Computed values

- Zr2Ni4GaSb (space group #12): optPBE-vdW density of states within about 0.4 eV of the Fermi level 0.579 states/eV per atom
- HfWRuC (space group P-6m2), neutral Ru vacancy (next to 6 Hf and 6 Ru), 32-atom cell: DFT (PBEsol) density of states within about 0.4 eV of the Fermi level 0.562 states/eV per atom
- Co4Al3Ge (space group #47), neutral cobalt vacancy (V_Co) (next to 6 Al, 6 Co and 2 Ge), supercell of 32 atoms: r2SCAN meta-GGA (remark: doubtful) density of states within about 0.4 eV of the Fermi level 0.321 states/eV per atom, spin polarisation near the Fermi level 16.64 %, net spin moment of the cell 2.373 μB, largest spin moment on one atom 0.880 μB
- RhPt2ZnO6 (space group #65): DFT (PBEsol) density of states within about 0.4 eV of the Fermi level 0.300 states/eV per atom, spin polarisation near the Fermi level -21.27 %
- Pd3Ni5Ge4 (space group Pm), Zn substituting for Pd (site 1 of 3), 1 in 6: r²SCAN+SOC density of states within about 0.4 eV of the Fermi level 0.446 states/eV per atom
- Al8Si (space group #139), cadmium at the aluminum position (Cd_Al) (next to 10 Al and 2 Si), 1 of 64 replaced: DFT (PBEsol) density of states within about 0.4 eV of the Fermi level 0.410 states/eV per atom
- PtAu7 (space group #225), neutral native gold interstitial (Au_i), supercell of 32 atoms: optB88-vdW density of states within about 0.4 eV of the Fermi level 0.288 states/eV per atom
- Hf4Zr2C5 (space group R-3m): SCAN+rVV10 density of states within about 0.4 eV of the Fermi level 0.359 states/eV per atom
- HfPd4In3 (space group I4/mmm), neutral Pd vacancy, 32-atom cell: DFT (PBEsol) density of states within about 0.4 eV of the Fermi level 0.340 states/eV per atom
- PdAu7Ag4 (space group #2), neutral gold vacancy (V_Au) (site 3 of 4), supercell of 24 atoms: r²SCAN+D3(BJ)-ATM density of states within about 0.4 eV of the Fermi level 0.278 states/eV per atom
- Sc4GeAsTe2 (space group P2/m), neutral Ge-on-Sc antisite (next to 1 As, 2 Ge and 3 Te), 32-atom cell: DFT-LDA density of states within about 0.4 eV of the Fermi level 0.321 states/eV per atom
- PtZn7 (space group Fm-3m), neutral Zn-on-Pt antisite, 32-atom cell: r2SCAN meta-GGA density of states within about 0.4 eV of the Fermi level 0.286 states/eV per atom
- ZnCr2Te4 (space group Fd-3m), neutral Zn interstitial, 28-atom cell: HSE06 hybrid DFT density of states within about 0.4 eV of the Fermi level 0.154 states/eV per atom, spin polarisation near the Fermi level 95.73 %, net spin moment of the cell 25.98 μB, largest spin moment on one atom 3.654 μB
- SrRhAs (space group #194), yttrium at the strontium position (Y_Sr), 1 of 8 replaced: HSE06 hybrid DFT density of states within about 0.4 eV of the Fermi level 0.600 states/eV per atom
- ZnCu2Ag12 (space group #71): r²SCAN+rVV10 density of states within about 0.4 eV of the Fermi level 0.266 states/eV per atom
- FeB (space group #141): SCAN+rVV10 density of states within about 0.4 eV of the Fermi level 0.518 states/eV per atom, spin polarisation near the Fermi level -42.30 %, largest spin moment on one atom 1.658 μB [experiment: FeB (Pnma): ordered moment 1.1 μB (for Fe, 4 K, magnetisation)]